Cd$_{2}$PCl [P3m1, no. 156] by DFT-PBEsol => density 4.448 g/cm^3, mean distance to the closest neighbouring atom 2.529 angstrom, unit-cell parameter a 4.289 angstrom, c 6.826 angstrom, mean bond length at the P site for 4-fold coordination 2.477 angstrom
CuCoAs$_{2}$P$_{2}$ [P1, no. 1], (4+4) SL by DFT-PBE => density 5.729 g/cm^3, mean distance to the closest neighbouring atom 2.275 angstrom, unit-cell parameter a 3.496 angstrom, b-axis lattice constant 4.999 angstrom, c 11.29 angstrom, mean bond length at the As site for 4-fold coordination 2.404 angstrom
WZrC [P3m1, no. 156] by DFT-PBEsol => density 11.24 g/cm^3, mean distance to the closest neighbouring atom 2.180 angstrom, unit-cell parameter a 3.116 angstrom, c 5.041 angstrom, mean bond length at the Zr site for 3-fold coordination 2.267 angstrom
NiPdSTe [P3m1, no. 156] by DFT-PBE => density 7.577 g/cm^3, mean distance to the closest neighbouring atom 2.540 angstrom, unit-cell parameter a 3.842 angstrom, c 5.567 angstrom, mean bond length at the S site for 6-fold coordination 2.593 angstrom
Nb$_{2}$Ta$_{2}$TiHfC$_{6}$ [P3m1, no. 156], (1+1) SL by DFT-PBEsol => density 10.65 g/cm^3, mean distance to the closest neighbouring atom 2.213 angstrom, unit-cell parameter a 3.147 angstrom, c 15.39 angstrom, mean bond length at the Hf site for 6-fold coordination 2.271 angstrom, mean bond length at the Ti site for 6-fold coordination 2.189 angstrom
TaTiC [Cmmm, no. 65] by DFT-PBE => density 9.773 g/cm^3, mean distance to the closest neighbouring atom 2.135 angstrom, unit-cell parameter a 7.135 angstrom, b-axis lattice constant 7.281 angstrom, c 3.151 angstrom, mean bond length at the C site for 6-fold coordination 2.148 angstrom
hexagonal GaP by DFT-PBE => density 4.012 g/cm^3, mean distance to the closest neighbouring atom 2.381 angstrom, unit-cell parameter a 3.880 angstrom, c 6.393 angstrom, mean bond length at the Ga site for 4-fold coordination 2.383 angstrom; vs experiment: GaP (P63mc): a = 3.839, c = 6.34 Å (nanostructure, powder X-ray diffraction); GaP (cubic -43m, F-43m): density 4130 kg/m³
SnHf$_{2}$SiO$_{8}$ [Pc, no. 7], (2+2) SL by DFT-PBE => density 7.602 g/cm^3, mean distance to the closest neighbouring atom 1.942 angstrom, unit-cell parameter a 5.612 angstrom, b-axis lattice constant 9.464 angstrom, c 5.606 angstrom, conventional unit cell angle β 112.0 degrees